Calculated properties

According to r2SCAN, Pt₇AuSn in #44 has an electronic DOS in a window of about ±0.2 eV centered on the Fermi energy of 0.864 states/eV per atom.
At the r2SCAN level, Al4InP2Sb3 in Imm2 (+1.5% uniaxial strain along [001]) shows a theoretical lowest direct band-gap energy E_dir of 1.077 eV.
When MnS (F-43m) at ambient pressure is measured, the volume is 21.95 Å³/atom (diffraction). According to r2SCAN, γ-MnS in P63mc (at 1.5 GPa) (remark: not the ground state) has a volume per atom of 22 Å³ per atom.
According to r2SCAN, Pt3Ni3Cd2 in Pmmm has an aggregate compressional wave velocity V_P of 4.340 km/s, a S-wave velocity of the polycrystalline material of 2.120 km/s and a Debye temperature from elastic wave velocities of 290.6 K.
At the PBEsol level, Mn₄N₃ in #139 shows a net magnetization of 1.2 Bohr magnetons per atom.
At the r²SCAN+D3(BJ) level, HfClI₃ in #186 shows a theoretical band gap of 3.3 eV.
According to r2SCAN, ScNiGa in P-62m (-1.5% uniaxial strain along [1-100]) has a uniaxial stress (tension positive) of -1.814 GPa.
At the SOGGA level, Ag₇Ge in #225 (under biaxial strain of +0.5% in the (001) plane) shows a theoretical band gap of 0.0 eV.
At the r2SCAN level, Ti₄GaSn in #187 shows a lattice parameter a of 4.625 Å, a lattice parameter c of 5.554 Å, a ρ of 6.130 g/cm³ and a ⟨d_NN⟩ of 2.692 Å.
According to PBEsol, TiMoTaO₆ in #163 has a volume per atom of 11 Å³ per atom.
At the SCAN level, BaPtIrSi2 in I-4m2 (remark: doubtful: it includes the strain energy of another functional's geometry) shows a heat of formation of -0.9 eV per atom.
At the revM11 level, CdGeGa₂O₅ in #156 shows a theoretical band gap of 6.7 eV.
At the OFR2 level, NpAsS in #129 shows a volume per atom of 20 Å³ per atom.
According to r2SCAN, In₈Al₂AsPSb₈ in #21 has a heat of formation of -0.3 eV per atom.
At the r2SCAN level, Ga₅N₂PAs₂ in #160 (under biaxial strain of -0.8% in the (0001) plane) shows an out-of-plane strain ε_⊥ for the (0001) orientation of 0.390 %.
According to PBEsol, Cu₂CoGaSe₄ in #42 (spin spiral with a rotation angle of 120°) has a ⟨d_NN⟩ of 2.340 Å.
At the PET-OMAD-S+D3(BJ) (machine-learned potential) level, Na₄CdAs₂ in #166 (remark: without LO-TO splitting) shows a highest optical phonon frequency at Γ of 274 cm⁻¹.
According to PET-OMat-S (machine-learned potential), Al2SSe2 in I41md (at 2 GPa) has a volume per atom of 26 Å³ per atom.
At the SevenNet-l3i5 (machine-learned potential) level, Cd₃HgS₄ in #166 shows a volume per atom of 21 Å³ per atom.
According to PBEsol, Tl₂SeCl₄Br₂ in #139 has a volume per atom of 27 Å³ per atom.
According to PBEsol, Ag12Bi3Sn in P4/mmm has a lowest zone-centre optic mode frequency (negative when imaginary) of 30.83 cm⁻¹.
At the LAK level, GaAlP₂ in #8 (remark: doubtful: it includes the strain energy of another functional's geometry) shows a heat of formation of -0.7 eV per atom.
At the PET-OMAD-S (machine-learned potential) level, MoPd in Pmma shows a volume per atom of 15 Å³ per atom.
At the PBEsol level, CoSn₄ in #125 (+1% biaxial (001) strain at constant perpendicular cell length) shows a ⟨d_NN⟩ of 2.684 Å, a shortest Co–neighbor distance in the first coordination shell of 2.684 Å and a maximum first-shell bond length around cobalt of 2.684 Å.
According to HSE06, PbCdSe₂ in #156 (P = 6 GPa) has a lattice parameter a of 4.163 Å, a lattice parameter c of 23.73 Å, a ρ of 6.679 g/cm³, a ⟨d_NN⟩ of 2.670 Å, a shortest Cd–neighbor distance in the first coordination shell of 2.553 Å and a maximum first-shell bond length around cadmium of 2.611 Å.
At the HSE06 level, AgMnF₃ in #221 shows a net magnetization of 1.0 Bohr magnetons per atom.
According to r2SCAN, Mg₂CdZnS₄ in #8 (ordered, space group Cm) has a directionally averaged hole effective mass (harmonic mean) of 0.548 m_0 and an energy relative to the R3m ordering of -11.23 meV/atom.
At the HSE06 level, PdIn₅ in #123 shows a heat of formation of -0.2 eV per atom.
At the r2SCAN level, ZrNi2As2 in I4/mmm shows a lattice parameter a of 3.699 Å, a lattice parameter c of 10.96 Å, a ρ of 7.937 g/cm³ and a ⟨d_NN⟩ of 2.444 Å.
At the r²SCAN+D3(BJ) level, C₁₆H₄Cl₄Bi₄ in #2 shows a ρ of 4.091 g/cm³, a ⟨d_NN⟩ of 1.467 Å, a lattice parameter a of 5.770 Å, a unit-cell parameter b of 7.802 Å, a lattice parameter c of 11.38 Å and an average distance from the Bi site to its 2 nearest neighbors of 2.214 Å.
According to r2SCAN, CoCu₂Al₄ in #12 (under biaxial strain of +1% in the (001) plane) has a theoretical band gap of 0.0 eV.
According to LDA, Sc₆In₂N in #225 (under biaxial strain of +1.5% in the (111) plane) has an electronic DOS in a window of about ±0.2 eV centered on the Fermi energy of 0.954 states/eV per atom.